First-principles data

| Crystal | Symmetry | Method | Remark | top zone-centre optical mode [cm-1] | lab value |
|---|---|---|---|---|---|
| hexagonal BaSi<sub>2</sub> | P6/mmm | PBE | without LO-TO splitting | 384 | BaSi2 (orthorhombic, Pnma): highest zone-centre phonon 486 cm⁻¹ (film, Raman microscopy) |